DFT results

rev-vdW-DF2 predicts that LaPt5 (P6/mmm) has a D(E) averaged from about 0.2 eV below to about 0.2 eV above E_F of 0.717 states/eV per atom.

DFT-r2SCAN predicts that ordered CsCl₀.₅Br₀.₅ (P4/mmm, no. 123) (under biaxial strain of +3.6% in the (001) plane) has a ΔE vs. the undeformed cell of 10.45 meV per atom and a mean in-plane normal stress in the tension-positive convention of 1.219 GPa.

revPBE+D3(BJ) gives indium(II) sulfide (C2/m, no. 12) (under biaxial strain of -0.5% in the (001) plane) a lowest ω_opt(Γ) (< 0 if imaginary) of 45.16 cm-1.

DFT-r2SCAN predicts that CaGa₂H₂ (P3̄m1, no. 164) (in the BaGa₂H₂ lattice) has a D(E) averaged from about 0.2 eV below to about 0.2 eV above E_F of 0.043 states/eV per atom.

DFT-PBEsol predicts that Mg4ZnCdO6 (Pm) (+1% biaxial strain in the (001) plane, other dimensions held) (remark: doubtful) has a directional harmonic mean hole mass ⟨1/m_h*⟩⁻¹ of 1.573 m0.

DFT-r2SCAN predicts that Na₂NF (P6̄m2, no. 187) (P = 5 GPa) has a calculated energy gap of 0.00 eV.

DFT-r2SCAN predicts that ordered In₀.₅Al₀.₅As₀.₅Sb₀.₅ (P3m1, no. 156) has a formation energy per atom of -0.35 eV/atom.

SevenNet-l3i5 (machine-learned potential) gives TiSiN₂O (Cc, no. 9) (remark: without LO-TO splitting) an ω_max(Γ) of 932 cm-1.

DFT-PBEsol predicts that WMnCo₂P₂ (Pmn2₁, no. 31) ((100)-plane biaxial strain: +3%, cell clamped out of plane) has an average nearest-neighbor distance of 2.318 angstrom, a shortest Co–neighbor distance in the first coordination shell of 2.228 angstrom and a longest Co–neighbour distance in the first coordination sphere of 2.303 angstrom.

In experiments on Co (P63/mmc), the volume is 11.07 Å³/atom (diffraction). CHGNet 0.3.0 (machine-learned potential) gives hcp cobalt metal an average volume per atom of 10.9 Å³ per atom.

DFT-r2SCAN predicts that La₂ScAlO₆ (I4/m, no. 87) ((001)-plane biaxial strain: +1.6%, cell clamped out of plane) has a calculated lowest direct band-gap energy E_dir of 4.086 eV.

DFT-r2SCAN predicts that TiIrCoAl (P4mm, no. 99) (remark: doubtful) has an average band velocity magnitude at E_F of 2.549 10⁵ m/s.

DFT-PBE gives Ag₃Zn₂ (R3̄m, no. 166) (remark: doubtful) a D(E) averaged from about 0.2 eV below to about 0.2 eV above E_F of 0.259 states/eV per atom.

In experiments on unstrained SiC (cubic, F-43m), the smallest direct gap is 6.0 eV (300 K). HSE06@PBE predicts that 4H-carborundum (P6₃mc, no. 186) ((0001)-plane biaxial strain: +1.5%, cell clamped out of plane) has a calculated lowest direct band-gap energy E_dir of 4.403 eV.

rev-vdW-DF2 gives B₂NAs (P3̄m1, no. 164) an average volume per atom of 9.7 Å³ per atom.

GLLB-SC gives YGe₂SbTe₅ (P3m1, no. 156) a directional harmonic mean hole mass ⟨1/m_h*⟩⁻¹ of 0.169 m0.